Simulation summary

Compound  Space group  Case  observed  Theory  Remark  Result
Lu3Co6Ga2  Im-3m  -  -  DFT-PBE  -  formation energy from the elements -0.36 eV/atom
trigonal ordered Sn0.125Si0.375Ge0.5  P3m1  under biaxial strain of +1% in the (11-20) plane  -  PET-OMat-S (machine-learned potential)  -  average volume per atom 24.3 Å^3/atom
monoclinic ordered Hf0.5Ti0.5Cl4  P2  -  -  PBE+D3(BJ)  -  static dielectric constant ε0 6.3
cubic Cs2KInI6  Fm-3m  -  -  DFT-r2SCAN  -  electron band mass 0.37 m₀
orthorhombic BP  Fmm2  -  BP (F-43m): band gap 2.2 eV (powder, optical spectroscopy)  AM05  -  calculated energy band gap 0.00 eV
orthorhombic In2AlP2As  Imm2  -2% [010] uniaxial strain  -  DFT-PBEsol  -  electron band mass 0.08 m₀
TiIn  Pm-3m  -  -  DFT-PBEsol  -  avg. Fermi velocity vF 2.367 10⁵ m/s; spin polarisation in the vicinity of the Fermi level 4.53 %
hexagonal HfSSe  P-6m2  -  -  PET-OMat-S (machine-learned potential)  doubtful: it includes the strain energy of another functional's geometry  formation energy from the elements -1.24 eV/atom